With PBEsol, we obtain for Mg3ZnW4O16 [C2] a V/N of 11 Å³ per atom.

With r²SCAN, we obtain for SrCa4O5 [C2/m, no. 12] a V/N of 14 Å³ per atom.

Calculations on Ti3Sb [I4/mcm, no. 140] with PBEsol yield a V/N of 18 Å³ per atom. In experiments on Ti3Sb (Pm-3n), the volume is 17.76 Å³/atom (diffraction).

Calculations on Ru3Co2Cu [Amm2, no. 38] with PET-OMat-S (machine-learned potential) yield a V/N of 13 Å³ per atom.

Calculations on Sc6MoAs2 [P-62m] with PBEsol yield a V/N of 20 Å³ per atom.

Calculations on Sn3PtTe8 [P-3m1, no. 164] with PBEsol yield a V/N of 28 Å³ per atom.

Calculations on orthorhombic perovskite cesium lead chloride with PET-MAD-S 1.6 (machine-learned potential) yield a V/N of 34 Å³ per atom. As measured, CsPbCl3 (Pm-3m) has a volume of 35.22 Å³/atom (diffraction).

Calculations on Ga4Ge4TeS3 [Pm] with PET-OMat-S+D3(BJ) (machine-learned potential) yield a V/N of 24 Å³ per atom.

With PBEsol, we obtain for UVMoO6 [Cm, no. 8] a V/N of 12 Å³ per atom.

Calculations on Ta4Mo3WN4 [I4mm] with r²SCAN yield a V/N of 12 Å³ per atom.

With MACE-MPA-0 (machine-learned potential), we obtain for V2MoO6 [P42/mnm, no. 136] (remark: doubtful: it relaxed to a cell whose proportions differ from the given one's by over 8%) a V/N of 11 Å³ per atom.

Calculations on Ba2CuSi3 [Fmmm] with r2SCAN+rVV10 yield a V/N of 25 Å³ per atom.

Calculations on HfTi2Sb [Cmcm, no. 63] with SevenNet-0 (machine-learned potential) yield a V/N of 20 Å³ per atom.

Calculations on Ni4Cu3Al [I4/mmm, no. 139] with r²SCAN yield a V/N of 11 Å³ per atom.

With r²SCAN, we obtain for ZrWO4 [I41/amd, no. 141] a V/N of 10 Å³ per atom.

Calculations on Mg2NiS4 [Cmmm, no. 65] with PBEsol yield a V/N of 18 Å³ per atom.